First-principles data

sodium oxalate (Na2C2O4) in #141 by PBEsol -> volume 11.0 Å³/atom; vs observed: Na2C2O4 (P21/c): volume 11.92 Å³/atom (295 K, diffraction)
Mg3BeAl3Si2 in P-62m by r2SCAN -> volume 16.7 Å³/atom
As3 Br1 Zn2 in #15 by HSE06 -> volume 23.0 Å³/atom
Cs1 Nb1 S3 in #36 by r²SCAN+rVV10 -> volume 28.2 Å³/atom
Al2 Si4 Tc3 in #5 by r2SCAN -> volume 13.2 Å³/atom
α-NaFeO2-type SrHfN2 in #166 by HSE06 -> volume 14.2 Å³/atom
RbHI2 in I4/mcm by r²SCAN+rVV10 -> volume 36.4 Å³/atom
Li7Lu2Ir3 in P4/mmm by r2SCAN -> volume 18.0 Å³/atom
Sr2Mg2Sb3As in P4mm by r2SCAN -> volume 28.7 Å³/atom
CsPd4PTe2 in P4/mmm by r2SCAN -> volume 23.8 Å³/atom
Se2 Y1 Zr1 in #166 by PBEsol -> volume 21.3 Å³/atom
RbOH in Cmc21 by r2SCAN -> volume 15.7 Å³/atom
F2 O1 Zn2 in #15 by rev-vdW-DF2 -> volume 11.9 Å³/atom
chalcopyrite copper indium sulfide by r2SCAN -> volume 21.2 Å³/atom; vs observed: volume 21.20 Å³/atom (diffraction)
Al2 Ba1 Te4 in #125 by r²SCAN+rVV10 -> volume 35.2 Å³/atom; vs observed: volume 34.77 Å³/atom (diffraction)
Al1 Ca1 Ga1 Si2 in #156 by r2SCAN -> volume 21.0 Å³/atom
S4 Ti1 Zr2 in #12 by PBEsol -> volume 18.3 Å³/atom
B1 Br2 H4 Tl3 in #44 by r²SCAN+rVV10 -> volume 21.9 Å³/atom
K1 Li1 Te1 in #129 by HSE06 -> volume 30.0 Å³/atom; vs observed: volume 30.12 Å³/atom (diffraction)
ZrTi6Nb in R3m by r2SCAN -> volume 18.4 Å³/atom
zirconium tetrachloride (ZrCl4) in #12 by r²SCAN+rVV10 -> volume 25.7 Å³/atom; vs observed: ZrCl4 (P2/c): volume 27.82 Å³/atom (diffraction)
Rb2WMo2O10 in P212121 by r2SCAN -> volume 15.9 Å³/atom
GeBr2 in P-3m1 by r2SCAN -> volume 30.8 Å³/atom; vs observed: GeBr2 (P21/c): volume 30.49 Å³/atom (diffraction)
Al4 Ir2 Os1 Rh1 in #123 by PBE -> volume 13.7 Å³/atom